{"formula": "rutile VO2", "sg": "P42/mnm", "case": "tungsten dopant on a vanadium site (W_V), +1.6% biaxial strain in the (001) plane, 1/8 doping", "xc": "GGA-PBEsol", "density of states within about 0.4 eV of the Fermi level [states/eV per atom]": 0.498, "spin polarisation near the Fermi level [%]": 65.25, "net spin moment of the cell [μB]": 8.781, "largest spin moment on one atom [μB]": 1.242}
{"formula": "rock-salt ZrC", "sg": "Fm-3m", "case": "(001) surface, 14.0 Å film", "xc": "GGA-PBE", "remark": "doubtful: it includes the strain energy of another functional's geometry", "surface energy [J/m²]": 1.57, "observed": "ZrC (Fm-3m): mean surface energy 0.9 J/m²"}
{"formula": "rhombohedral graphite (C)", "case": "neutral hydrogen at an interstitial site (H_i), referenced to the elemental phases, 32 atoms per supercell, biaxial ε_∥ = -0.75% in (0001)", "xc": "DFT-LDA", "remark": "doubtful: it includes the strain energy of another functional's geometry", "formation energy [eV]": 1.25}
{"formula": "Fe3Co2Ni (11-20)", "sg": "P-3m1", "case": "thickness t = 6.0 Å", "xc": "GGA-PBE", "surface energy [J/m²]": 2.08}
{"formula": "MgZn3O4", "sg": "I-42m", "case": "Ga substituting for Zn (site 1 of 2), 1 in 12", "xc": "vdW-DF", "remark": "doubtful: it includes the strain energy of another functional's geometry", "substitution energy [eV]": 0.49}
{"formula": "MgSc2S4", "sg": "I41/amd", "case": "Pb substituting for Sc, 1 in 8", "xc": "GGA-PBEsol", "lattice constant a [Å]": 7.527, "lattice constant c [Å]": 10.69, "mean distance from the doped site to its 6 nearest neighbours [Å]": 2.754, "change in volume per atom [%]": 2.159}
{"formula": "W4SeTe7", "sg": "Pm", "xc": "optB86b-vdW", "density of states within about 0.4 eV of the Fermi level [states/eV per atom]": 0.289}
{"formula": "BiSbS2I2", "sg": "Pmc21", "case": "tin dopant on a bismuth site (Sn_Bi), 1 out of 4", "xc": "DFT-LDA", "remark": "doubtful: it includes the strain energy of another functional's geometry", "substitution energy [eV]": 0.49}
{"formula": "TaWCo6", "sg": "P-6m2", "case": "platinum dopant on a cobalt site (Pt_Co) (site 1 of 2), with 8.33% platinum", "xc": "vdW-DF2", "density of states within about 0.4 eV of the Fermi level [states/eV per atom]": 0.760, "spin polarisation near the Fermi level [%]": -12.23, "net spin moment of the cell [μB]": 4.122, "largest spin moment on one atom [μB]": 0.470}
{"formula": "NaSrP", "sg": "P-62m", "xc": "SevenNet-0 (machine-learned potential)", "volume [Å³ per atom]": 25.6}
{"formula": "Ba3SrZr4O12", "sg": "Im-3m", "xc": "SevenNet-0+D3(BJ) (machine-learned potential)", "remark": "doubtful: the cell and its end members may not have kept one structure", "energy of mixing from BaZrO3 and SrZrO3 in the Pm-3m structure [meV/atom]": 0.212}
{"formula": "Ge5Si (010)", "sg": "Imm2", "case": "18.0 Å slab, dangling bonds saturated with H", "xc": "GGA-PBEsol", "electron affinity [eV]": 3.75}
{"formula": "ZrTiO4", "sg": "P2/c", "xc": "HSE", "calculated band gap [eV]": 4.41, "observed": "ZrTiO4 (alloy, Pbcn): band gap 3.65 eV (diffuse reflectance at room temperature)"}
{"formula": "InGaO3", "sg": "R3c", "xc": "DFT-LDA", "calculated band gap [eV]": 1.38, "observed": "InGaO3 (β-Ga2O3 type, C2/m): band gap 3.3 eV (approximate)"}
{"formula": "Sc2In3AlN6", "sg": "Pm", "case": "Pb substituting for In (site 2 of 3), 1 in 6", "xc": "GGA-PBEsol", "remark": "doubtful", "net spin moment of the cell [μB]": 0.188, "largest spin moment on one atom [μB]": 0.039}
{"formula": "HfTa2Nb2C5 (010)", "sg": "Imm2", "case": "thickness t = 4.5 Å", "xc": "r²SCAN", "work function [eV]": 3.11}
{"formula": "CrMnB8 (100)", "sg": "C2/m", "case": "thickness t = 5.4 Å", "xc": "r²SCAN+rVV10", "remark": "doubtful: it includes the strain energy of another functional's geometry", "surface energy [J/m²]": 4.07}
{"formula": "TiIrO4 (010)", "sg": "P21/c", "case": "thickness t = 9.2 Å", "xc": "GGA-PBEsol", "density of states within about 0.2 eV of the Fermi level [states/eV per atom]": 0.498}
{"formula": "hcp Rh", "sg": "P63/mmc", "case": "(11-20) surface, 6.8 Å film", "xc": "rev-vdW-DF2", "remark": "doubtful: it includes the strain energy of another functional's geometry", "surface energy [J/m²]": 2.81}
{"formula": "SrCaBr4 (11-20)", "sg": "R-3m", "case": "thickness t = 10.4 Å", "xc": "RPBE", "ionization potential [eV]": 5.90}
{"formula": "hexagonal close-packed Ru (10-10)", "case": "thickness t = 4.6 Å", "xc": "DFT-LDA", "surface energy [J/m²]": 3.41}
{"formula": "Hf3WAl2C2", "sg": "P3m1", "case": "phosphorus dopant on a carbon site (P_C) (next to 3 Hf and 3 W), 1 out of 8", "xc": "r²SCAN+rVV10", "density of states within about 0.4 eV of the Fermi level [states/eV per atom]": 0.311}
{"formula": "InCl (001)", "sg": "Cmcm", "case": "thickness t = 15.8 Å", "xc": "GGA-PBE", "calculated smallest direct gap [eV]": 2.012}
{"formula": "TaZrS4", "sg": "P2/m", "case": "sheet, 1 layer", "xc": "DFT-LDA", "work function [eV]": 5.49}